Crystal	Symmetry	Case	Theory	Remark	Result	measured
tetragonal HfTa	P4/mmm, #123	-	DFT (LDA)	-	DOS near EF (about ±0.2 eV) 1.364 states/eV per atom; ⟨vF⟩ 4.488 10⁵ m/s	-
tetragonal AuGaSe2	I-42m, #121	-	DFT-PBE	-	density 5.230 g/cm3; mean NN distance 2.561 angstrom; unit cell dimension a 7.258 angstrom; c 10.24 angstrom; average distance from the Au site to its first coordination shell 3.254 angstrom	-
trigonal TiPd6Ge3Si3	P3m1, #156	cell parameters taken from TiCo6Ge3Si3	DFT-PBE	-	mean NN distance 2.378 angstrom; ⟨dNN⟩ (Pd site, 10-fold coordination) 2.456 angstrom	-
rhombohedral TlFeO3	R-3c, #167	ferromagnetic	DFT-PBE	-	atomic volume 11.4 Å³ per atom	TlFeO3 (Pnma): volume = 11.28 Å³/atom (diffraction)
orthorhombic TaVRe	Imma, #74	cell parameters taken from HfVRe	DFT-PBE	-	DOS near EF (about ±0.2 eV) 0.921 states/eV per atom	-
cubic GeSi7	P-43m, #215	under biaxial strain of -3.6% in the (001) plane	GFN1-xTB (tight binding)	-	atomic volume 21.4 Å³ per atom	-
Cu6InSn	P4/mmm	-	DFT-r2SCAN	-	atomic volume 13.9 Å³ per atom	-
orthorhombic Cd2SeTe	Pmn21, #31	shear strain of +2.25% between the [001] and [100] directions	DFT-PBEsol	-	strain energy 0.598 meV/atom; τ 0.269 GPa	-
Sn2Se3Te	-	sheet, on the lattice of Pt2Se3Te	PBE+D3(BJ)	-	calculated Eg 0.00 eV	-
beta-Si3N4	P63/m	at 2.5 GPa	HSE06@PBE	-	calculated Eg 5.82 eV	Si3N4 (amorphous) at ambient pressure: band gap = 5.0 eV (298 K)
tetragonal Mn2ZnAl	P4/mmm, #123	shear strain of +2.25% between the [110] and [001] directions	DFT (LDA)	-	magnetization M 1.19 μ_B/atom	-
tetragonal MgSnS2	P4mm, #99	-	MS2	doubtful	electron effective mass 0.28 m0	-
rhombohedral BaTiO3	R3m	-1.6% biaxial strain in the (10-10) plane	DFT-HSE06	-	calculated Eg 3.55 eV	unstrained BaTiO3 (perovskite, P4mm): band gap = 3.3 eV (approximate)
NbWTe4	-	free-standing 2D crystal, uniaxial ε = +1% along the shortest lattice translation	revPBE	doubtful: the average over energy may be far from the value at the Fermi level itself, and can even change the other way	DOS near EF (about ±0.2 eV) 0.639 states/eV per atom	-
LaScN2	P4/mmm	-	MACE-MPA-0 (machine-learned potential)	without LO-TO splitting	ω_max(Γ) 425 cm-1	-
Sn2GeSeTe2	P-3m1	+1.6% biaxial strain in the (0001) plane, other dimensions held	BLYP	-	average in-plane stress (tensile positive) 1.309 GPa	-